Simulation summary

Experimentally, GaCoFeMn (F-43m) has a saturation moment per atom of 0.8 μB (5 K, SQUID magnetometry). PBEsol predicts that quaternary Heusler GaCoFeMn [No. 216] has a magnetic moment of 0.76 μB/atom.

PBEsol predicts that tetragonal ZrFe2Cu6S8 [No. 115] (remark: not the ground state) has a spin polarisation near the Fermi level of 22.28 % and a largest spin moment on one atom of 2.174 μB.

r²SCAN+rVV10 gives monoclinic C6N6O3 [No. 4] an electron effective mass of 2.48 m_e.

HSE06 predicts that YSc2Te3 [P-3m1] has a density of states within about 0.2 eV of the Fermi level of 0.559 states/eV per atom.

MS1 gives tetragonal Fe2RuTa [No. 123] a formation energy of -0.15 eV/atom.

LDA gives orthorhombic Cd4SeSPo2 [No. 39] (remark: doubtful: it includes the strain energy of another functional's geometry) a formation energy of -0.36 eV/atom.

r²SCAN+rVV10 gives C6Al2Cl10N2Te4 [P-1] a hole mass (harmonic mean over directions) of 2.015 m_e.

r²SCAN+D4 predicts that monoclinic ZnCu2Si2 [No. 12] has a theoretical band gap of 0.00 eV.

LDA gives tetragonal Ti2LaKO6 [No. 123] (remark: doubtful: it includes the strain energy of another functional's geometry) a formation energy of -3.42 eV/atom.

PBEsol predicts that hexagonal RuCo3 [No. 187] has a density of states within about 0.2 eV of the Fermi level of 1.015 states/eV per atom, a mean Fermi velocity of 3.430 10⁵ m/s, a spin polarisation near the Fermi level of -20.70 %, a largest spin moment on one atom of 1.608 μB, a magnetocrystalline anisotropy (positive for an easy axis) of -0.062 meV/atom and a magnetocrystalline anisotropy per volume (positive for an easy axis) of -0.881 MJ/m³.

MN15-L gives orthorhombic Cd3MgO4 [No. 47] (+3% biaxial (001) strain at constant perpendicular cell length) a theoretical band gap of 0.36 eV.

PBEsol gives monoclinic Ni2Fe5 [No. 12] a formation energy of 0.03 eV/atom.